β-tin nitride; HSE; calculated smallest direct gap 1.366 eV [lab value: Sn3N4 (γ, spinel, Fd-3m): band gap 1.55 eV]
AlAsGa₂Sb₂ [#44], (100) facet, 8.6 Å film; HSE06@PBE; calculated smallest direct gap 1.078 eV
Ge₃SSeTe [#156], (11-20) facet, 6.0 Å film; HSE (remark: doubtful: the cells may differ in a second way, such as a distortion that only some of them made, so their differences needn't come from the stated change); calculated smallest direct gap 0.931 eV
WZ gallium arsenide, (10-10) facet, 3.5 Å film; HSE06@PBE; calculated smallest direct gap 2.416 eV [lab value: bulk GaAs (cubic, F-43m): band gap 1.35 eV]
rock-salt SnSe [Fm-3m], (001) surface, 12.1 Å film; HSE; calculated smallest direct gap 0.845 eV [lab value: bulk SnSe (Pnma): smallest direct gap 1.3 eV (bulk)]
Ta2Se5 [Pmmn]; PBE+D3(BJ); calculated smallest direct gap 0.800 eV
magnesium silicon arsenide (MgSiAs₂) [#33], (010) facet, 8.4 Å film; GLLB-SC; calculated smallest direct gap 2.546 eV [lab value: bulk MgSiAs2 (I-42d): band gap 1.83 eV]
tetragonal yttrium oxychloride [#129]; PBE0@PBE; calculated smallest direct gap 7.458 eV
CuPt-type GaAs₀.₅Sb₀.₅, (11-20) facet, 4.2 Å film; GGA-PBE; calculated smallest direct gap 1.481 eV [lab value: bulk GaAs0.5Sb0.5 (alloy, F-43m): band gap 0.81 eV]
AsPSe₁₀Ti₂Tl₂ [#8], freestanding sheet, 2 layers; HSE; calculated smallest direct gap 1.681 eV
zirconia (ZrO₂) [#137]; HSEsol; calculated smallest direct gap 5.714 eV [lab value: ZrO2 (tetragonal, P42/nmc): smallest direct gap 5.87 eV (film, nanostructure, 5 nm layers in Al2O3 nanolaminate, Al2O3 absorption subtracted, optical transmission and reflection)]
ZrSnS4 [Imma]; GGA-PBEsol; calculated smallest direct gap 0.245 eV
As₃B₂Ga [#36], (110) facet, 16.1 Å film; HSEsol; calculated smallest direct gap 1.879 eV
cesium iodide (CsI), (110) slab, about 11 Å thick; GGA-PBE; calculated smallest direct gap 3.471 eV
ScInO3 [R-3], (0001) surface, 9.6 Å film; HSEsol; calculated smallest direct gap 4.425 eV
antimony trisulfide (Sb₂S₃) [#12], freestanding sheet, 2 layers; HSE06@PBE; calculated smallest direct gap 1.697 eV [lab value: bulk Sb2S3 (Pnma): smallest direct gap 1.72 eV (single crystal, optical absorption)]
ordered Hg₀.₅Zn₀.₅Te [#160]; GGA-PBE (remark: doubtful: the gap is so narrow that the bands may be crossed or inverted); calculated smallest direct gap 0.079 eV
ordered Hf₀.₅Ti₀.₅O₂ [#13], (001) facet, 7.7 Å film; GGA-PBEsol; calculated smallest direct gap 2.163 eV
rock-salt aluminum nitride; HSEsol; calculated smallest direct gap 7.225 eV [lab value: AlN (F-43m): smallest direct gap 5.93 eV (film, spectroscopic ellipsometry)]
BiSb₃Te₆ [#6]; HSE; calculated smallest direct gap 0.237 eV [lab value: BiSb3Te6 (alloy, R-3m): band gap 0.17 eV (FTIR absorption edge)]
ordered Mg₀.₅Cd₀.₅I₂ [#12]; r2SCAN+D4; calculated smallest direct gap 3.004 eV
galena (lead sulfide), (110) facet, 12.5 Å film; HSE; calculated smallest direct gap 1.597 eV [lab value: bulk PbS (rocksalt, Fm-3m): smallest direct gap 0.41 eV (300 K)]
ilmenite cadmium metastannate [#148], (0001) facet, 14.8 Å film; DFT-LDA; calculated smallest direct gap 1.535 eV [lab value: bulk CdSnO3 (ilmenite, R-3): band gap 3.07 eV]
PbSb₂Te₄ [#166], freestanding sheet, 2 layers; r2SCAN+rVV10; calculated smallest direct gap 0.625 eV
C₃Ge₂Si₃ [#42], (110) facet, 9.5 Å film; HSE06@PBE; calculated smallest direct gap 0.736 eV
ordered Si₀.₅Sn₀.₅ [#44], (100) facet, 8.4 Å film, hydrogen-capped; vdW-DF-cx; calculated smallest direct gap 1.087 eV
H₆Na₂O₆Sn [#148]; PBE0@PBE; calculated smallest direct gap 6.083 eV
CsK3Cl4 [R-3m], (11-20) surface, 9.2 Å film; GGA-PBE; calculated smallest direct gap 4.292 eV
ordered In₀.₅Ga₀.₅Se [#6]; HSE06@PBE; calculated smallest direct gap 1.125 eV
cassiterite (tin dioxide); HSE06@PBE; calculated smallest direct gap 2.388 eV [lab value: band gap 3.59 eV (rutile, direct forbidden)]
GaTeCl [Pnnm], sheet, 2 layers; HSE06@PBE; calculated smallest direct gap 3.056 eV
cubic zinc selenide, (110) facet, 6.1 Å film; HSE; calculated smallest direct gap 2.924 eV [lab value: bulk ZnSe (cubic, F-43m): band gap 2.6 eV]